First-principles data

Calculations on CoPt3 (space group P4/mmm) with DFT (LDA) yield a net spin moment of 0.65 Bohr magnetons per atom. In the lab, Co0.25Pt0.75 (Pm-3m) shows a saturation moment per atom of 0.7 μB. Calculations on Co3Ag4Cu (space group P2/m) (ε_biax = +0.5% in the (001) plane) with DFT-PBEsol yield a net spin moment of 0.62 Bohr magnetons per atom. Calculations on BaSrMnO4 (space group I4mm) with PBEsol+SOC yield a net spin moment of 0.00 Bohr magnetons per atom. Calculations on Fe3Ge (space group Pm-3m) (parallel spin configuration) with AM05 yield a net spin moment of 1.55 Bohr magnetons per atom. Measurements on Fe3Ge (cubic, Pm-3m) find a saturation moment per atom of 1.65 μB. With WC, we obtain for Fe5Ge (space group Cmmm) a net spin moment of 1.84 Bohr magnetons per atom. With DFT (LDA), we obtain for CoIr5Si3 (space group I-4m2) (remark: doubtful) a net spin moment of 0.00 Bohr magnetons per atom. Calculations on CoNiPt2 (space group Pmm2) with BEEF-vdW yield a net spin moment of 0.82 Bohr magnetons per atom. With HISS, we obtain for CrAl3 (space group I4/mmm) (remark: not the ground state) a net spin moment of 0.76 Bohr magnetons per atom. With OFR2, we obtain for ErCuO3 (space group R-3c) (remark: not the ground state) a net spin moment of 0.60 Bohr magnetons per atom. Calculations on HfFe2Al (space group Fm-3m) (+2% uniaxial strain along [110]) with hybrid DFT (HSE06) yield a net spin moment of 0.25 Bohr magnetons per atom. With r2SCAN+SOC, we obtain for LaMn2 (space group Fd-3m) (remark: not the ground state) a net spin moment of 2.09 Bohr magnetons per atom. With TASK, we obtain for Ti2CoAl5 (space group P4/mmm) (at 1.5 GPa) (remark: doubtful: the run may have ended in a false, metastable or unconverged electronic or spin state) a net spin moment of 0.19 Bohr magnetons per atom. Calculations on CuMnO2 (space group P-1) (ε_biax = -1% in the (001) plane) with DFT (r2SCAN) yield a net spin moment of 0.00 Bohr magnetons per atom. With DFT (LDA), we obtain for NbCu7 (space group Fm-3m) a net spin moment of 0.00 Bohr magnetons per atom. Calculations on Zr2IrCo (space group R-3m) (in the unit cell of Ti2IrCo) with OFR2 yield a net spin moment of 0.00 Bohr magnetons per atom. With optB88-vdW, we obtain for Cr2Te2ClI (space group Pmm2) a net spin moment of 1.02 Bohr magnetons per atom.